DFT results

Task: estimate the r2SCAN+rVV10 result for In₂ZrF₆ [C2/m].
Answer: bulk modulus (K) 16.9 GPa

Task: estimate the r²SCAN result for monoclinic yttrium oxytungstate.
Answer: bulk modulus (K) 163 GPa

Task: estimate the r2SCAN+rVV10 result for germanium telluride [Pmmn].
Answer: bulk modulus (K) 32.4 GPa
Measurements on GeTe (R3m) find a bulk modulus of 35 GPa (synchrotron powder XRD in a diamond anvil cell).

Task: estimate the r²SCAN result for Ba₅Ca [C2/m].
Answer: bulk modulus (K) 8.8 GPa

Task: estimate the r²SCAN result for LaAu₅S₄ [P-1].
Answer: bulk modulus (K) 26.5 GPa

Q: What does r2SCAN+rVV10 give for AgSnSiSe₄ [I-4]?
A: The bulk modulus (K) is 27.1 GPa.